DFT-HSE06 gives Bi substituting for Sn in Ti2Sn (P63/mmc) (1 in 12) (remark: doubtful: the average over energy may be far from the value at the Fermi level itself, and can even change the other way) an electronic density of states near the Fermi level (within about 0.4 eV) of 0.574 states/eV per atom.
DFT (LDA) gives NiSrF4 (Cmc2_1) (remark: not the ground state) a highest spin moment of any atom of 1.671 μ_B.
DFT-HSE06 predicts that the (110) surface of Ba2CdTeO6 (Fm-3m) (11.8 Å film) has a theoretical VBM–CBM gap of 2.53 eV. When bulk Ba2CdTeO6 (I4/m) is measured, the band gap is 3.3 eV (powder, diffuse reflectance).
MS0 predicts that Ta substituting for Ca in SrCaRh2Ge2 (P4mm) (1 in 4) has an electronic density of states near the Fermi level (within about 0.4 eV) of 0.480 states/eV per atom.